DFT results

BaPdInSi2 [I4mm] by r2SCAN+SOC -> formation energy -0.47 eV per atom
chalcopyrite CuAlS2 by HSE06 -> volume 18.7 Å³ per atom [observed: volume 18.38 Å³/atom (diffraction)]
Pb4CdSTe4 [R-3m], P = 2 GPa by CAM-B3LYP -> theoretical smallest direct gap 3.236 eV
Ta2NbN3 [P-62c] by PET-OMat-S (machine-learned potential) -> elastic constant C44 188.9 GPa, Poisson's ratio (Hill average) 0.258, longitudinal speed of sound in a polycrystal 6.736 km/s, transverse speed of sound in a polycrystal 3.850 km/s, elastic Debye temperature 562.0 K
Nb8Te3Se [I4mm] by r2SCAN+D3(BJ) -> density of states within about 0.4 eV of the Fermi level 0.581 states/eV per atom, highest zone-centre vibration of the computed cell 254.4 cm⁻¹, energy of mixing from Nb2Se and Nb2Te in the P4/nmm structure 2.983 meV/atom
PdFeOTe [P4/nmm], -0.5% uniaxial strain along [110] by PBEsol+SOC -> net magnetic moment 0.76 μB per atom
BaRh2Sn [R-3m], +0.75% strain applied along the [0001] axis by PET-OMAD-S (machine-learned potential) -> energy relative to the unstrained cell 0.336 meV/atom, uniaxial stress, positive in tension 0.592 GPa
ZrGa [P4/mmm], on the lattice of ZrAl by r2SCAN -> resistivity times mean free path, ρλ (in the basal plane) 8.716 10⁻¹⁶ Ω m², resistivity times mean free path, ρλ (along c) 14.12 10⁻¹⁶ Ω m²
ZnMoO4 [P2/c], (100) in-plane biaxial strain of -3% by PBEsol -> lowest optical phonon at the zone centre (negative if imaginary) 103.0 cm⁻¹
NaAgF2 [P21/m], -1% strain applied along the [100] axis by GW (G₀W₀@HSE06) -> theoretical band gap 3.88 eV
ordered Cd0.2Hg0.8S0.2Te0.8 [Imm2] by r2SCAN (remark: without LO-TO splitting) -> highest zone-center phonon frequency 228 cm⁻¹
YCo2SiSb [I4mm] by HISS -> density of states within about 0.2 eV of the Fermi level 0.285 states/eV per atom, spin polarisation near the Fermi level -59.98 %, largest spin moment on one atom 1.812 μB
YPb2SbO6 [C2/m] by MACE-MPA-0 (machine-learned potential) -> lowest optical phonon at the zone centre (negative if imaginary) -34.12 cm⁻¹
Pb3Cl3IBr2 [R3] by HSE06 -> theoretical band gap 3.42 eV
MgYNi2P2 [P-3m1] by optB88-vdW -> density of states within about 0.2 eV of the Fermi level 0.412 states/eV per atom
Zr3AgZn2 [P4mm] by HSE06 (remark: doubtful: it includes the strain energy of another functional's geometry) -> formation energy -0.16 eV per atom
ordered In0.2Ga0.8P [I-4m2] by HSE06 -> lowest optical phonon at the zone centre (negative if imaginary) 67.03 cm⁻¹
RbCdYBr6 [P312] by r2SCAN+D3(BJ)-ATM (remark: doubtful) -> hole mass (harmonic mean over directions) 3.236 m_e
B-type Sc2O3 [C2/m] by PBEsol (remark: without LO-TO splitting) -> highest zone-center phonon frequency 672 cm⁻¹ [observed: Sc2O3 (Ia-3): highest zone-centre phonon 669 cm⁻¹ (powder, Raman)]
Ga4AlBP6 [P3m1] by r2SCAN -> volume 18.9 Å³ per atom
Sn2O3 [C2/m], +2% (001) biaxial strain, out-of-plane dimension fixed by MACE-MPA-0+D3(BJ) (machine-learned potential) (remark: without LO-TO splitting) -> highest zone-center phonon frequency 568 cm⁻¹
In2GaAl2As5 [R3m] by PBEsol -> bulk modulus 64 GPa
GeCd2Zn3O6 [R3] by r2SCAN -> theoretical smallest direct gap 2.129 eV
MgZnS2 [P3m1], +2.4% biaxial strain in the (0001) plane, other dimensions held by HSE06 -> theoretical smallest direct gap 3.439 eV